Computed values

| compound | space group | case | expt. | theory | remark | result |
|---|---|---|---|---|---|---|
| ZnSnPAs | P3m1 | - | - | MACE-MPA-0 (machine-learned potential) | - | K0 51 GPa |
| TaMo | Cmmm | (100) in-plane biaxial strain of +2.25%, no out-of-plane cell relaxation | - | EAM (force field) | - | softest optical mode frequency at q = 0 (negative if unstable) 109.6 1/cm |
| Sr2LaTaO6 | Pmm2 | - | - | DFT-PBEsol | - | softest optical mode frequency at q = 0 (negative if unstable) -37.65 1/cm |
| rhombohedral LaAlO3 | R-3c | +1.5% uniaxial strain along [11-20] | - | DFT-PBE | doubtful | harmonic mean of the directional hole effective masses 1.579 mₑ |
| B2 CoGa | Pm-3m | +1.6% strain applied along the [111] axis | unstrained CoGa (Pm-3m): volume = 11.92 Å³/atom (diffraction) | DFT-r2SCAN | - | cell volume per atom 11.7 Å³/atom |
| arsenic triiodide | R-3 | -1% strain applied along the [1-100] axis | - | LAK | - | conduction-band effective mass 0.69 mₑ |
| Zn6SSe5 | R3 | - | - | SevenNet-l3i5 (machine-learned potential) | - | elastic stiffness c44 18.80 GPa; ν (Hill average) 0.331; polycrystalline longitudinal elastic wave velocity vl 4.267 km s⁻¹; transverse wave speed cT in a polycrystalline solid 2.143 km s⁻¹; θD^el 251.2 K |
| BAl3As4 | Amm2 | +3% equibiaxial strain in (100) | - | GLLB-SC | - | conduction-band effective mass 0.11 mₑ |
| AuAgZn2 | Fm-3m | +1.6% equibiaxial strain in (001) | - | DFT-PBEsol | - | density of electronic states g(E) within roughly 0.2 eV on either side of the Fermi level 0.235 states/eV per atom; average Fermi velocity 14.26 10⁵ m/s; mean in-plane stress (negative in compression) 0.087 GPa |
| ordered Hf0.5Zr0.5C | R-3m | +0.8% equibiaxial strain in (11-20) | - | PET-OMAD-S (machine-learned potential) | - | strain-induced change in total energy 2.146 meV atom⁻¹; mean in-plane stress (negative in compression) 3.517 GPa |
| NbW2Mo3 | Cmm2 | +1.5% equibiaxial strain in (010) | - | DFT-PBE | - | cell volume per atom 16.5 Å³/atom |
| NiCuAl2 | P4/mmm | +1% strain applied along the [001] axis | - | revPBE | - | cell volume per atom 12.9 Å³/atom |
| Cr3PtSeTe3 | P3m1 | - | - | DFT-PBEsol | - | density of electronic states g(E) within roughly 0.2 eV on either side of the Fermi level 0.600 states/eV per atom; electron spin polarization in an energy window around EF 42.08 %; largest single-site spin moment (m_max) 3.256 Bohr magnetons |
| AlN | F-43m | - | AlN (P63mc): shear modulus = 130 GPa, Young's modulus = 320 GPa (ceramic, 170 W/m/K grade substrate) | DFT-PBE | - | G_Hill 121.0 GPa; isotropic Young's modulus in the Voigt–Reuss–Hill (VRH) scheme 300.1 GPa; elastic stiffness c11 281.3 GPa; elastic stiffness c12 148.1 GPa; elastic stiffness c44 180.3 GPa |
| InGaAs2 | Aem2 | -1% uniaxial strain along [001] | Ga0.5In0.5As (alloy, F-43m): band gap = 0.72 eV (polycrystal, 300 K, direct, n = 5e16 to 2.5e18 cm-3, photoconductivity) | PBE0 | - | calculated E_gap 1.46 eV |
| stannite Cu2HgSnSe4 | - | +1.5% strain applied along the [001] axis | - | DFT-PBEsol | doubtful | applied uniaxial stress (σ > 0 for tension) 0.414 GPa |
| ordered W0.25Mo0.75S2 | Imm2 | (010) in-plane biaxial strain of +2%, no out-of-plane cell relaxation | - | vdW-DF-C09 | - | harmonic mean of the directional hole effective masses 0.634 mₑ |
| In2Al2P3As | Pm | on the lattice of In2Al2P3Sb | - | WC | - | calculated E_gap 0.72 eV |
| InAlSb2 | R3m | +2.25% shear strain between [1-100] and [0001] | - | DFT-PBE | without LO-TO splitting | highest-frequency Γ mode without LO–TO splitting 298 1/cm |
| CsCl-type TlI | Pm-3m | - | volume = 36.99 Å³/atom (diffraction) | DFT-r2SCAN | - | cell volume per atom 38.2 Å³/atom |
| Ti2Ni2Cu2Al9 | P3m1 | - | - | DFT-PBEsol | - | elastic stiffness c33 218.9 GPa; elastic stiffness c44 65.48 GPa; ν (Hill average) 0.264; polycrystalline longitudinal elastic wave velocity vl 6.851 km s⁻¹; transverse wave speed cT in a polycrystalline solid 3.882 km s⁻¹; θD^el 517.9 K |
| antiperovskite La3AlC | - | - | - | LAK | - | density of electronic states g(E) within roughly 0.2 eV on either side of the Fermi level 0.527 states/eV per atom |
| Na8InHg3Pb4 | P-6m2 | - | - | PET-MAD-S 1.6 (machine-learned potential) | - | cell volume per atom 29.2 Å³/atom |
| YMn8Fe4 | I4/mmm | - | - | DFT-PBE | - | cell volume per atom 12.5 Å³/atom |
| HfTiV2O8 | Cm | +2.4% equibiaxial strain in (010) | - | PET-OMat-S (machine-learned potential) | - | strain-induced change in total energy 12.74 meV atom⁻¹; mean in-plane stress (negative in compression) 6.410 GPa |
| W3Mn3Pt2 | P-6m2 | - | - | MACE-MPA-0 (machine-learned potential) | - | elastic stiffness c44 66.62 GPa; ν (Hill average) 0.328; polycrystalline longitudinal elastic wave velocity vl 4.298 km s⁻¹; transverse wave speed cT in a polycrystalline solid 2.175 km s⁻¹; θD^el 295.9 K |
| InGaAlP3 | P3m1 | - | - | DFT-PBEsol | doubtful | direction-averaged optical dielectric constant 10.07; polarization-averaged long-wavelength refractive index 3.174 |
| zinc-blende SnC | F-43m | - | - | PET-OMat-S (machine-learned potential) | - | cell volume per atom 16.4 Å³/atom |
| gallium oxychloride | - | freestanding sheet | - | DFT-PBEsol | - | EA 6.69 eV |
| SrCaHf2O6 | P4/mmm | - | - | HSE06@PBE | - | calculated E_gap 5.62 eV |
| MgFe2B2 | I4/mmm | - | - | PET-OMat-S (machine-learned potential) | not the ground state | K0 182 GPa |
| Ga4C | Pm-3m | - | - | MACE-MPA-0 (machine-learned potential) | without LO-TO splitting | highest-frequency Γ mode without LO–TO splitting 342 1/cm |